La2Zn4Ga3Al in P-4m2 / r2SCAN meta-GGA / maximum ρλ over the transport axes: 22.8 ×10⁻¹⁶ Ω m²
Hf2Rh3In in No. 164 / r2SCAN meta-GGA / shortest Hf–Rh bond length: 2.72 Å / shortest Rh–In bond length: 2.77 Å
Hf4GeSe5 in No. 12 / r2SCAN meta-GGA / electron occupation of the 5d subshell per hafnium atom: 2.9 / electron occupation of the 4s subshell per germanium atom: 1.3 / centre of gravity of the occupied Ge 4s states with respect to the Fermi energy: -9.81 eV / electron occupation of the 4p subshell per germanium atom: 3.2 / centre of gravity of the occupied Ge 4p states with respect to the Fermi energy: -3.39 eV / electron occupation of the 4p subshell per selenium atom: 4.5
ZnSe in R3m / r2SCAN meta-GGA / r2SCAN gap without SOC: 1.88 eV; vs measured: ZnSe (F-43m): band gap 2.82 eV
Sn2OClF in Cmme / r2SCAN meta-GGA / electron DOS effective mass: 0.36 mₑ / effective density of states at the conduction band edge at 300 K: 5.4e+18 cm^-3 / gap to the next-higher conduction band: 0.62 eV / m_h*: 1.5 mₑ / m_h* (DOS): 4.8 mₑ / valence-band effective DOS at 300 K: 2.7e+20 cm^-3
Y2Pt4In3Ge in No. 115 / r2SCAN meta-GGA / L* value: 78 / a*: 4 / CIELAB b*: 6 / chroma C*: 7
Rb2Sr2NpS6 in C2/m / HSE06 hybrid DFT / calculated energy band gap: 1.74 eV
HgCoPuO6 in P-31c / HSE06 hybrid DFT / calculated energy band gap: 2.01 eV
AgAuAl2O4 in No. 187 / r2SCAN meta-GGA / K_0: 184 GPa
KRh2In9 in No. 191 / r2SCAN meta-GGA / rhodium 4d density of states at the Fermi energy per eV per rhodium atom: 0.18 / indium 5s density of states at the Fermi energy per eV per indium atom: 0.025 / indium 5p density of states at the Fermi energy per eV per indium atom: 0.15
Mg2InBi2 in No. 127 / r2SCAN+rVV10 / average partial charge on magnesium by Bader partitioning: 1.47 e / average partial charge on indium by Bader partitioning: 0.06 e / average partial charge on bismuth by Bader partitioning: -1.50 e
C17H15NO4 in No. 1 / r2SCAN+rVV10 / shortest H–O bond length: 0.98 Å / shortest C–H bond length: 1.08 Å / shortest C–O bond length: 1.22 Å / shortest O–N bond length: 1.23 Å / NN C–C separation: 1.33 Å